First-principles data

Formula, Symmetry, Case, Theory, Result, experiment
copper zinc tin sulphide (Cu₂ZnSnS₄), "I4̄2m, no. 121", -, DFT-r2SCAN, cell parameter a 5.407 Å; lattice parameter c 10.85 Å, "a = 5.427, c = 10.848 Å (kesterite, powder, X-ray diffraction)"
Sc2Pd5Au5, C2/m, "Zn substituting for Au (next to 4 Au, 6 Pd and 2 Sc), 1 in 15", DFT-r2SCAN, cell parameter a 12.29 Å; b-axis lattice constant 3.940 Å; lattice parameter c 9.096 Å; avg. dopant–NN distance (12 neighbors) 2.837 Å; relative change in volume per atom -0.546 %, -
BaGaSnH, "P3m1, no. 156", -, DFT-r2SCAN, cell parameter a 4.561 Å; lattice parameter c 5.384 Å; ρ_calc 5.593 g/cm^3; average nearest-neighbor distance 2.209 Å; min. internuclear distance 1.716 Å, -
Ag₂Zn₅Al, "I4/mmm, no. 139", -, DFT-r2SCAN, cell parameter a 5.547 Å; lattice parameter c 7.862 Å, -
Hf7ZrC3N5, P3m1, -, DFT-r2SCAN, cell parameter a 3.182 Å; lattice parameter c 21.96 Å, -
Mg3NbIr4, P4/mmm, "Sn substituting for Mg (site 3 of 3), 1 in 12", DFT-r2SCAN, cell parameter a 4.401 Å; lattice parameter c 6.263 Å; avg. dopant–NN distance (8 neighbors) 2.728 Å; relative change in volume per atom 0.964 %, -
Mo₂Te₂SeS, -, sheet, DFT-HSE06, cell parameter a 3.355 Å; b-axis lattice constant 5.775 Å; average nearest-neighbor distance 2.512 Å; thickness between the outermost atoms 3.780 Å; mean S–neighbor distance (3 nearest neighbors) 2.395 Å; mean Te–neighbor distance (3 nearest neighbors) 2.702 Å, -
InSeO₃F, "P2₁/m, no. 11", "point defect P_O (2-fold site), 1/12 substitution", DFT-HSE06, cell parameter a 4.279 Å; b-axis lattice constant 6.826 Å; lattice parameter c 6.521 Å; average distance from the impurity site to its closest neighbour 2.250 Å; relative change in volume per atom 5.180 %, -
Sc4Ru7Ge6, Im-3m, "Si substituting for Ge, 1 in 12", DFT-r2SCAN, cell parameter a 8.100 Å; avg. dopant–NN distance (5 neighbors) 2.473 Å; relative change in volume per atom -0.377 %, -
ScTeI, -, "point defect S_Te in a sheet, 1/12 substitution", DFT-r2SCAN, cell parameter a 4.093 Å; b-axis lattice constant 5.784 Å; thickness between the outermost atoms 6.445 Å; avg. dopant–NN distance (4 neighbors) 2.649 Å; relative change in area per atom -1.310 %, -
TiFe₂Si, "Fm3̄m, no. 225", -, DFT-r2SCAN, cell parameter a 5.645 Å; ρ_calc 6.930 g/cm^3; average nearest-neighbor distance 2.444 Å; mean Fe–neighbor distance (8 nearest neighbors) 2.444 Å, "TiFe2Si (Fm-3m): a = 5.72 Å (film, X-ray diffraction)"
Ti₂Mo₂Ru, "I4/mmm, no. 139", -, DFT-r2SCAN, cell parameter a 3.107 Å; lattice parameter c 15.71 Å, -
NaCl-type neptunium monoarsenide, -, -, DFT-PBEsol, cell parameter a 5.721 Å, a = 5.839 Å (NaCl type)
RuPt4Pd, P4/mmm, -, DFT-r2SCAN, cell parameter a 2.748 Å; lattice parameter c 11.84 Å; ρ_calc 18.36 g/cm^3; average nearest-neighbor distance 2.722 Å; min. internuclear distance 2.696 Å, -
Tl5Cl3Br2, C2/m, "O substituting for Cl (6-fold site), 11.1% O", DFT-r2SCAN, cell parameter a 16.42 Å; b-axis lattice constant 4.412 Å; lattice parameter c 11.46 Å; avg. dopant–NN distance (6 neighbors) 2.783 Å; relative change in volume per atom -3.946 %, -
Ni4Ag3, I4/mmm, -, DFT-r2SCAN, cell parameter a 2.722 Å; lattice parameter c 25.38 Å; ρ_calc 9.863 g/cm^3; average nearest-neighbor distance 2.520 Å; mean Ag–neighbor distance (12 nearest neighbors) 2.771 Å, -
TaNiAl2, P4/mmm, -, DFT-r2SCAN, cell parameter a 2.850 Å; lattice parameter c 6.937 Å; ρ_calc 8.655 g/cm^3; average nearest-neighbor distance 2.566 Å; min. internuclear distance 2.471 Å, -
HfFeRhIn, "F4̄3m, no. 216", "point defect Pb_In, 1/8 substitution", DFT-r2SCAN, cell parameter a 6.432 Å; avg. dopant–NN distance (8 neighbors) 2.832 Å; relative change in volume per atom 5.534 %, -
wurtzite ZnTe, P63mc, "P substituting for Zn, 1 in 18", DFT-r2SCAN, cell parameter a 4.325 Å; lattice parameter c 7.141 Å; avg. dopant–NN distance (4 neighbors) 2.823 Å; relative change in volume per atom 1.144 %, -
K₂Ag₂ZrTe₄, "C222, no. 21", -, DFT-HSE06, cell parameter a 6.512 Å; b-axis lattice constant 14.76 Å; lattice parameter c 6.506 Å; ρ_calc 4.758 g/cm^3; average nearest-neighbor distance 2.996 Å; mean Ag–neighbor distance (4 nearest neighbors) 2.830 Å, -
CaCu₂Al₂, "I4/mmm, no. 139", -, DFT-r2SCAN, cell parameter a 4.175 Å; lattice parameter c 20.43 Å, -
Ti₃W₄, -, "(0001) film, t_film ≈ 13 Å, surface ∥ parent {111}_cubic", DFT-PBEsol, cell parameter a 4.473 Å; average nearest-neighbor distance 2.614 Å; thickness between the outermost atoms 11.21 Å, -
ZrTe₂S₆, "C2/m, no. 12", "point defect Ga_Te, 1/6 substitution", r2SCAN+D3(BJ), cell parameter a 12.00 Å; b-axis lattice constant 3.690 Å; lattice parameter c 10.52 Å; avg. dopant–NN distance (6 neighbors) 2.495 Å; relative change in volume per atom -2.857 %, -
HgAl₂Se₂, "C2/m, no. 12", -, DFT-PBEsol, cell parameter a 6.424 Å; b-axis lattice constant 3.710 Å; lattice parameter c 11.39 Å; ρ_calc 5.136 g/cm^3; average nearest-neighbor distance 2.700 Å; mean Al–neighbor distance (4 nearest neighbors) 2.478 Å, -